SiF₄ in I4̄3m, no. 217, scheme: MBD, parts: molecules | PBE+MBD | equilibrium volume V0 at the PBE+MBD level: 16.59 Å3/atom | crystal lattice energy calculated with MBD-corrected PBE: 29.4 kJ/mol; vs lab value: volume 15.83 Å³/atom (diffraction)